Simulation summary

r2SCAN meta-GGA predicts that SrCa2AsBr3 (P4/mmm) has a hole mass (harmonic mean over directions) of 0.379 m_e, a shear modulus (Hill average) of 23.48 GPa, a Young's modulus (Hill average) of 57.81 GPa, an energy of mixing from Ca3AsBr3 and Sr3AsBr3 in the Pm-3m structure of 18.27 meV/atom, a Poisson's ratio (Hill average) of 0.231 and a longitudinal speed of sound in a polycrystal of 4.308 km/s. In the lab, PbTiO3 (P4mm) shows a volume of 12.63 Å³/atom (diffraction). DFT-LDA predicts that tetragonal PbTiO3 (P4mm) has a volume of 12.0 Å³/atom. DFT (PBE) gives the (110) surface of half-Heusler TaCoSb (8.4 Å slab) a mean distance to the nearest neighbour of 2.482 Å, a distance between the film's outermost nuclei of 6.843 Å and a shortest distance between two atoms of 2.393 Å. DFT (PBE) predicts that the (100) surface of Ti2CoNiSi2 (Pmn21) (7.3 Å slab) has a mean distance to the nearest neighbour of 2.347 Å, a distance between the film's outermost nuclei of 5.944 Å and a shortest distance between two atoms of 2.252 Å.